formula; space group; case; method; computed smallest direct gap [eV]; expt.
Ga4Al4P7Sb; Pm; in the unit cell of Ga4Al4As7Sb; DFT (PBEsol); 0.268; -
half-Heusler ZrNiSn; F-43m; -1% equibiaxial strain in (001); TASK; 1.320; unstrained ZrNiSn (half-Heusler, F-43m): smallest direct gap = 1.0 eV (single crystal, optical reflectivity with Kramers-Kronig analysis)
Mg2AsBr; R3m; external pressure of 2 GPa; PBE+D3(BJ); 0.247; -
B3 ZrC; -; -; HSE06 hybrid DFT; 1.207; -
layered hexagonal AlN; P6_3/mmc; external pressure of 10 GPa; DFT (PBEsol); 3.679; AlN (F-43m): smallest direct gap = 5.93 eV (film, spectroscopic ellipsometry)
ordered Hf0.75Zr0.25S2; P-42m; -; DFT (PBE); 0.938; -
In3AlP2As2; Cm; +1% equibiaxial strain in (001); HSE06@PBE; 1.228; -
TiSiC2; R3m; +1% uniaxial deformation along [0001]; DFT (PBEsol); 1.322; -
Mg6S4TeSe; P3; -1.2% equibiaxial strain in (0001); PBE0@PBE; 4.300; -
γ-Ge3N4; Fd-3m; -; DFT (PBE); 1.875; -
GeSi5; P3m1; +1% uniaxial strain along [0001]; TASK; 2.010; -
ordered Sc0.8Al0.2N; I4/mmm; external pressure of 2.5 GPa; HSE06 hybrid DFT; 1.083; -
stannite-type CuZn2GaS4; -; -1.5% uniaxial deformation along [001]; DFT (PBEsol); 1.297; -
BaAg2Se2; I4/mmm; -; HSE06@PBE; 1.407; -
Be2ZnCd3S6; P1; -; HSE06@PBE; 3.047; -
MgZnIn4O8; F-43m; external pressure of 3 GPa; DFT (PBE); 1.627; -
SnGe2STe2; Cm; under uniaxial strain of +2% in the [010] direction, other dimensions fixed; PW91; 0.633; -
ordered Ga0.5Al0.5As; P3m1; in the unit cell of GaAlP2; HSE06@PBE; 2.156; -
SnSi7C8; P3m1; -; DFT-LDA; 2.276; -
SbI3; -; sheet, biaxial strain ε_∥ = +0.8%; r2SCAN meta-GGA; 2.564; -
CaZnBiF; P4/nmm; -; HSEsol; 0.827; -
Mg2SnGeO6; R3; -; HSE06 hybrid DFT; 4.748; -
GaBP2; P-4m2; -; HSE03; 1.233; -
InGaAl2N4; Cm; -; DFT (PBEsol); 1.678; -